formula; symmetry; functional; volume [Å³ per atom]; observed
rhombohedral AgBi2; R3m; r2SCAN; 29.9; -
rhombohedral NaCuCl2; R-3m; r2SCAN; 26.1; -
HoCu3Cl6; R3; r2SCAN; 24.0; -
rhombohedral RuIr3B; R3m; r2SCAN; 12.6; -
orthorhombic Zr3NiIr2Bi3; Imm2; PBEsol; 21.4; -
hexagonal Ca2ZnAl2Si; P-6m2; r2SCAN; 22.9; -
cubic LiMg2Al; Fm-3m; r2SCAN; 19.1; -
orthorhombic MgSc2S4; Imma; HSE06; 20.2; MgSc2S4 (Fd-3m): volume = 21.43 Å³/atom (diffraction)
orthorhombic AlO(OH); Pmn21; r²SCAN+rVV10; 7.0; volume = 7.05 Å³/atom (diffraction)
L12 Fe3Ga; -; r2SCAN; 12.1; volume = 12.45 Å³/atom (diffraction)
PdSbTe; P213; r2SCAN; 24.1; volume = 23.27 Å³/atom (diffraction)
NdAlO3; R-3c; r2SCAN; 10.6; volume = 10.69 Å³/atom (diffraction)